Simulation summary

crystal & system & lab value & functional & volume [Å^3/atom] \\
\hline
Al & 8 GPa & Al (Fm-3m) at ambient pressure: volume 16.60 Å³/atom (diffraction) & r²SCAN & 15 \\
double perovskite Ba2ZnWO6 & - & volume 13.37 Å³/atom (diffraction) & PBEsol & 13 \\